With MS2, we obtain for a two-dimensional (2D) nanosheet of tantalum(IV) sulfide (+0.75% biaxial strain in its plane) a work function of 6.06 eV. With DFT (PBE), we obtain for In2ScAlN4 [Cm] (+1% uniaxial strain along [100]) a theoretical smallest direct gap of 1.319 eV. Experiment gives unstrained CaSe (NaCl structure, Fm-3m) a smallest direct gap of 4.9 eV (2 K, at X). With PBE+D3(BJ), we obtain for NaCl-type calcium selenide (+2.25% shear strain between [001] and [110]) a theoretical smallest direct gap of 2.890 eV. With revTPSS, we obtain for rutile VO2 [P42/mnm] (+2.25% shear strain between [001] and [110]) a density of states within about 0.2 eV of the Fermi level of 0.481 states/eV per atom, a spin polarisation near the Fermi level of 99.81 % and a largest spin moment on one atom of 1.070 μB. Calculations on purple plague (AuAl2) [#225] (+0.5% uniaxial strain along [111]) with LAK yield a density of states within about 0.2 eV of the Fermi level of 0.294 states/eV per atom, a mean Fermi velocity of 11.29 10⁵ m/s, an energy relative to the unstrained cell of 0.214 meV/atom and a uniaxial stress, positive in tension of 0.761 GPa. Measurements on ZnS (8-layer polytype, P63mc) find a volume of 19.71 Å³/atom (diffraction). Calculations on 36R-ZnS [R3m] with DFT (PBEsol) yield a volume of 19.2 Å³ per atom. Calculations on gallium tantalate [#152] with MACE-MPA-0 (machine-learned potential) yield a formation energy of -2.51 eV per atom. Calculations on Pt3Cu3Al2 [#166] with PBEsol+SOC yield a density of states within about 0.2 eV of the Fermi level of 0.336 states/eV per atom. With PBE+U, we obtain for CaScMnO4 [#19] a largest spin moment on one atom of 3.850 μB. With DFT (PBEsol), we obtain for Y2SrTiO6 [R32] (at 4 GPa) a change in volume of -3.805 %. Calculations on Ge2N2O [Cmc21] (-1.2% uniaxial strain along [001]) with DFT (PBE) yield a mean electron effective mass of 0.32 electron masses. In experiments on Al0.5In0.5N (alloy, wurtzite, P63mc), the optical gap is 2.56 eV (film, sputtered on sapphire, degenerate n-type 10^20-10^21 cm-3, Burstein-Moss shifted). Calculations on InAlN2 [P3m1] (+1% biaxial strain in the (0001) plane) with HSEsol yield a theoretical band gap of 1.92 eV.